First-principles data

monoclinic TaPO₅ [C2/c] / r²SCAN / cell volume per atom 13 A^3/atom [measured: TaPO5 (P21/c): volume 14.08 Å³/atom (diffraction)]
rhombohedral MgAl [R3̄m] / MACE-MPA-0 (machine-learned potential) / cell volume per atom 20 A^3/atom
triclinic KCuMnF₆ [P1̄] / PBE+U / cell volume per atom 16 A^3/atom
orthorhombic PdNiGeSi [Pmm2] / PET-OMat-S (machine-learned potential) / cell volume per atom 14 A^3/atom
Ru, at 16 GPa / PBE / cell volume per atom 13 A^3/atom [measured: Ru (P63/mmc) at ambient pressure: volume 13.57 Å³/atom (diffraction)]
orthorhombic PtPdNiSi [Pmc2₁] / PBEsol / cell volume per atom 14 A^3/atom
rhombohedral La₂NP [R3̄m], -4.5% biaxial strain in the (0001) plane / vdW-DF2 / cell volume per atom 23 A^3/atom
Ni / MACE-MPA-0 (machine-learned potential) / cell volume per atom 11 A^3/atom [measured: volume 10.94 Å³/atom (293 K, diffraction)]